Calculated properties

CrLaTeO6 (space group P-31c) | PBEsol | highest spin magnetic moment among all atomic sites: 2.688 Bohr magnetons
PtCuAl (space group Imm2) | WC (remark: doubtful: it includes the strain energy of another functional's geometry) | ΔH_f: -0.61 eV per atom
ZrCe (space group R-3m) | PET-OMat-S (machine-learned potential) | bulk elastic modulus: 56 GPa
Co6GeSi5 (space group Pmm2), -0.75% [001] uniaxial strain | PBEsol | maximum distance from Ge to its first-shell neighbors: 2.738 Å | average Poisson strain: 0.201 %
MoVC2 (space group P4/mmm), (110) in-plane biaxial strain of +1.5% | PBEsol | calculated electronic band gap: 0.00 eV
Al2Ga5InP8 (space group Cm) | PBE+D4 | reciprocal of the direction-averaged inverse hole effective mass: 0.284 m0
ordered ZnS0.5Se0.5 (space group R3m) | HSE06@PBE | calculated electronic band gap: 2.37 eV
tetragonal spinel lithium zinc niobate, (100) in-plane biaxial strain of +1% | PBEsol | c-axis length: 8.431 Å | crystallographic density D_x: 4.901 g/cc | avg. NN distance r_NN: 1.935 Å | shortest Zn–X distance (X in the first shell): 1.959 Å | maximum distance from Zn to its first-shell neighbors: 1.980 Å | out-of-plane strain ε_⊥ for the (100) orientation: -0.779 % [experimental value: unstrained LiZnNbO4 (P4122): a = 6.082, c = 8.382 Å (293 K, diffraction)]
Al3NiRhRu (space group P4mm) | MACE-MPA-0 (machine-learned potential) | ΔH_f: -0.82 eV per atom
RhNi4 (space group R-3m) | PBEsol | crystallographic density D_x: 9.970 g/cc | avg. NN distance r_NN: 2.464 Å | unit cell dimension a: 2.535 Å | c-axis length: 30.32 Å | average Ni-site bond length (12 nearest neighbors): 2.506 Å
Al2LiNaSe4 (space group C222_1) | PBEsol | crystallographic density D_x: 3.300 g/cc | avg. NN distance r_NN: 2.452 Å | unit cell dimension a: 9.136 Å | b-axis lattice constant: 9.610 Å | c-axis length: 9.164 Å | average Se-site bond length (2 nearest neighbors): 2.392 Å
Al2PBr (space group P-6m2), P = 2 GPa | rev-vdW-DF2 | dilatation ΔV/V: -5.537 %
CrN (space group I4/mmm), -4.5% biaxial strain in the (001) plane, other dimensions held | r2SCAN | near-Fermi-level density of states (DOS, window half-width ≈ 0.4 eV): 0.365 states/eV per atom | highest spin magnetic moment among all atomic sites: 2.439 Bohr magnetons [experimental value: unstrained CrN (phase not stated): ordered moment = 2.36 μB (for Cr, 4.2 K, low-temperature distorted phase, neutron diffraction)]
antiperovskite trisodium oxybromide | GW (G0W0@PBE) | calculated electronic band gap: 3.26 eV
Cd4SeSTe2 (space group Pm), +2.4% biaxial strain in the (001) plane | r2SCAN | calculated electronic band gap: 0.36 eV
Sn2CdMgO4 (space group Amm2) | PBE (remark: doubtful: the gap is so narrow that the bands may be crossed or inverted) | calculated E_g (direct): 0.801 eV
3R-molybdenum diselenide (space group R3m), (0001) in-plane biaxial strain of +2% | PBE+D3(BJ) | unit cell dimension a: 3.349 Å | c-axis length: 18.75 Å | crystallographic density D_x: 6.943 g/cc | avg. NN distance r_NN: 2.541 Å | shortest Mo–X distance (X in the first shell): 2.541 Å | maximum distance from Mo to its first-shell neighbors: 2.542 Å [experimental value: unstrained MoSe2 (2H, P63/mmc): density = 6.9 g/cm³; unstrained MoSe2 (3-layer polytype, R3m): a = 3.292, c = 19.392 Å (powder)]
ZnSiO3 (zinc metasilicate) (space group C2/m) | LAK | effective mass of electrons: 0.34 m0
wurtzite beryllium telluride | GW (G0W0@PBE) | calculated E_g (direct): 3.815 eV [experimental value: BeTe (F-43m): smallest direct gap = 4.1 eV (298 K)]
zinc-blende tin carbide (space group F-43m) | r2SCAN | calculated E_g (direct): 0.976 eV
SnPbS2 (space group R-3m), at the lattice parameters of PbSnSe2 | PET-OMAD-S (machine-learned potential) | lowest zone-center optical phonon frequency (negative if imaginary): -84.63 cm⁻¹
TlSr (space group Pm-3m), (001) in-plane biaxial strain of +2.4% | PW91 | volume per atom: 35.3 Å3/atom [experimental value: unstrained TlSr (Pm-3m): volume = 32.58 Å³/atom (diffraction)]
W2C (space group P-31m), +3% biaxial strain in the (0001) plane | r2SCAN | volume per atom: 12.9 Å3/atom
I2O5 (diiodine pentoxide) (space group P2_1/c), (010) in-plane biaxial strain of +3% | vdW-DF-C09 | calculated E_g (direct): 2.612 eV